Simulation summary

GaBBi2 (P3m1)
functional: DFT-PBE
cell parameter a: 4.188 Å
c-axis lattice parameter: 7.101 Å
mass density: 7.676 g/cm3
⟨dNN⟩: 2.509 Å
shortest Ga–neighbor distance in the first coordination shell: 2.689 Å
maximum distance from Ga to its first-shell neighbors: 2.780 Å

Sb (Pm-3m)
functional: DFT-PBE
cell parameter a: 3.107 Å
mass density: 6.741 g/cm3
⟨dNN⟩: 3.107 Å
shortest Sb–neighbor distance in the first coordination shell: 3.107 Å
maximum distance from Sb to its first-shell neighbors: 3.107 Å
expt.: a = 3.16 Å (diffraction); Sb (alpha (grey), rhombohedral, R-3m): density 6.68 g/cm³ (298 K)

monoclinic ordered GeS0.25Se0.75 (Pm, monoclinic), at p = 2 GPa
functional: rev-vdW-DF2
cell parameter a: 4.237 Å
unit-cell edge length b: 3.821 Å
c-axis lattice parameter: 10.65 Å
mass density: 5.388 g/cm3
⟨dNN⟩: 2.533 Å
shortest Ge–neighbor distance in the first coordination shell: 2.427 Å

Co6TiSiGe5 (P6mm)
functional: DFT-PBEsol
cell parameter a: 4.925 Å
c-axis lattice parameter: 7.616 Å
mass density: 8.228 g/cm3
⟨dNN⟩: 2.407 Å
shortest Si–neighbor distance in the first coordination shell: 2.519 Å
maximum distance from Si to its first-shell neighbors: 2.534 Å

ScInGaAlO6 (R3), -3% biaxial strain in the (0001) plane
functional: DFT-PBEsol
cell parameter a: 5.013 Å
c-axis lattice parameter: 14.12 Å
mass density: 5.714 g/cm3
⟨dNN⟩: 1.940 Å
shortest In–neighbor distance in the first coordination shell: 2.057 Å
maximum distance from In to its first-shell neighbors: 2.252 Å

cubic ordered Sn0.375Si0.625 (P-43m, cubic), uniaxially strained by -1.2% along [111]
functional: DFT-PBEsol
cell parameter a: 5.835 Å
mass density: 4.151 g/cm3
⟨dNN⟩: 2.457 Å
shortest Si–neighbor distance in the first coordination shell: 2.384 Å
maximum distance from Si to its first-shell neighbors: 2.578 Å
average strain perpendicular to the loading direction: 0.246 %

trigonal ordered TaReSe0.5Te3.5 (P3m1, trigonal), at p = 4.5 GPa
functional: r2SCAN+rVV10
cell parameter a: 3.562 Å
c-axis lattice parameter: 25.84 Å
mass density: 9.979 g/cm3
⟨dNN⟩: 2.686 Å
shortest Se–neighbor distance in the first coordination shell: 2.514 Å
maximum distance from Se to its first-shell neighbors: 2.514 Å

monoclinic ordered In0.2Ga0.6Al0.2N (Cm, monoclinic), uniaxially strained by +2% along [100]
functional: DFT-PBE
cell parameter a: 11.05 Å
unit-cell edge length b: 3.253 Å
c-axis lattice parameter: 8.025 Å
mass density: 5.621 g/cm3
⟨dNN⟩: 1.968 Å
shortest N–neighbor distance in the first coordination shell: 1.904 Å